Calculated properties

1. MgLaAgSi2(100) slab (space group I-4m2), 8.5 Å slab: LDA calculated band-gap energy 0.0 eV
2. Cu2CdSiS3Se(010) slab (space group Cm), 7.7 Å slab: r²SCAN calculated band-gap energy 1.9 eV
3. Pt3AgCu8, film, in (001) orientation,, ~13 Å thick ({111} of the parent cubic lattice), outermost Cu replaced by Co: HISS calculated band-gap energy 0.0 eV
4. ZrP2O6F2 (space group P-3m1), 2D sheet, 1L: HSE06+D3 calculated band-gap energy 6.2 eV
5. Cs2TeCl4Br2(100) slab (space group I4/mmm), 3.8 Å slab: LDA calculated band-gap energy 2.8 eV
6. Ta4Nb2MoWCo4 (space group Amm2): r2SCAN+rVV10 calculated band-gap energy 0.0 eV
7. BiGaO3 (space group Pnma), (001) surface, 10.8 Å film: r2SCAN+D3(BJ) (remark: doubtful: the cells may differ in a second way, such as a distortion that only some of them made, so their differences needn't come from the stated change) calculated band-gap energy 2.9 eV
8. Ca2BiAs(110) slab (space group P4/mmm), 12.5 Å slab: HSE06 calculated band-gap energy 0.0 eV
9. AlVO4 (space group Cmcm), (110) surface, 9.1 Å film: PBEsol calculated band-gap energy 1.2 eV
10. La2PtAl(11-20) slab (space group R3m), 9.1 Å slab: HSE12 calculated band-gap energy 0.0 eV
11. BaPtBi3(010) slab (space group Pmn2_1), 6.5 Å slab: vdW-DF-C09 calculated band-gap energy 0.0 eV
12. FeNi2(10-10) slab (space group P-62m), 11.7 Å slab: HSE06 calculated band-gap energy 0.0 eV
13. Zr4AsN2S (space group P-6m2), (11-20) surface, 6.8 Å film: HSE06 calculated band-gap energy 0.0 eV
14. RbMgMnCl6(100) slab (space group C2), 13.0 Å slab: HSEsol calculated band-gap energy 1.9 eV
15. monoclinic nickel tungsten oxide: HSE06 (remark: not the ground state) calculated band-gap energy 3.2 eV [measured: optical gap 3.0 eV (from a Tauc plot that assumes an indirect gap, at room temperature, by optical absorption, on a platelet of compacted powder)]
16. FePb2C6N6 (space group P-3), 2D sheet, 2-layer-thick film: HISS calculated band-gap energy 5.0 eV
17. Y3PTe2(10-10) slab (space group P-3m1), 14.3 Å slab: SCAN+rVV10 calculated band-gap energy 0.0 eV
18. La2Cr4SiGe3C2 (space group I4mm): HSE06 calculated band-gap energy 0.0 eV
19. AlCu, film, in (010) orientation,, around 8 Å in thickness, indices relative to the ordered structure's axes, outermost Al exchanged for In: r²SCAN calculated band-gap energy 0.0 eV
20. ZnBi2O4(010) slab (space group C2/m), 8.5 Å slab: HSE12s+SOC calculated band-gap energy 3.1 eV
21. Ta2W2C3Si(010) slab (space group C2/m), 6.1 Å slab: HSE06 calculated band-gap energy 0.0 eV
22. LaNi4In6 (space group I-42m), (001) surface, 9.5 Å film: HISS calculated band-gap energy 0.0 eV
23. Ta2NiGe(100) slab (space group P2_1/m), 9.6 Å slab: HSE12 calculated band-gap energy 0.0 eV
24. Ca6SeTe5 (space group C2/m): M06-SX calculated band-gap energy 2.6 eV